Calculated properties

[DFT-PBEsol] La4Zr3O12 [R-3], +1% biaxial strain in the (0001) plane: calculated band-gap energy = 3.72 eV
[DFT-PBEsol] barium titanium tin oxide Ba₂TiSnO₆ [No. 225]: heat of formation = -2.75 eV/atom
[DFT-PBEsol] HgS [P63mc], +1.5% biaxial strain in the (0001) plane: elastic strain energy = 3.330 meV per atom, mean in-plane normal stress in the tension-positive convention = 1.435 GPa
[DFT-r2SCAN] molybdenum carbide MoC [No. 156], under biaxial strain of +3% in the (0001) plane (remark: doubtful: the average over energy may be far from the value at the Fermi level itself, and can even change the other way): N(E) within ~0.4 eV of E_F = 0.415 states/eV per atom
[DFT (LDA)] TiSiO₄ [No. 164], under 8 GPa pressure: average electron effective mass = 1.16 m_e
[PBE+D3(BJ)] 2H-WSSe: ρ_calc = 8.807 g/cm^3, mean nearest-neighbour distance = 2.452 Å, cell parameter a = 3.214 Å, lattice parameter c = 12.43 Å, mean W-site bond distance (CN = 6) = 2.471 Å
[DFT-r2SCAN] CuSbS2 [R3m], at 8 GPa: N(E) within ~0.2 eV of E_F = 0.545 states/eV per atom, avg. Fermi velocity v_F = 5.175 10⁵ m/s
[DFT-PBE] Zr4PdPt3Si4 [Pm]: mean atomic volume = 16.6 Å³ per atom
[DFT-r2SCAN] Sb [No. 194] (remark: doubtful): ρ_calc = 7.471 g/cm^3 [experiment: Sb (grey, R-3m): density = 6.68 g/cm³ (293 K)]
[AM05] intermetallic Mg₇Ti [No. 187], under biaxial strain of +1.5% in the (0001) plane: magnetic moment per atom = 0.17 Bohr magnetons per atom
[DFT (LDA)] Fe3Ni [Fm-3m], at 12 GPa: magnetic moment per atom = 2.03 Bohr magnetons per atom
[PET-MAD-S 1.6 (machine-learned potential)] zinc-blende CuBr, under biaxial strain of +1% in the (111) plane: mean atomic volume = 22.7 Å³ per atom [experiment: unstrained CuBr (F-43m): volume = 23.09 Å³/atom (diffraction)]
[MACE-MPA-0 (machine-learned potential)] MgGeN₂ [No. 156], under biaxial strain of -1% in the (0001) plane: mean atomic volume = 12.3 Å³ per atom
[Stillinger-Weber (force field)] Cd₄Hg₂STe₅ [No. 156]: mean atomic volume = 32.2 Å³ per atom
[HSE06@PBE] AlB₅N₆ [No. 189], uniaxial strain ∥ [1-100]: +1.5%: calculated minimum direct band gap = 5.204 eV
[MACE-MPA-0 (machine-learned potential)] cubic SrF2 [Fm-3m], +1.6% biaxial strain in the (110) plane: mean atomic volume = 17.3 Å³ per atom [experiment: unstrained SrF2 (Fm-3m): volume = 15.54 Å³/atom (diffraction)]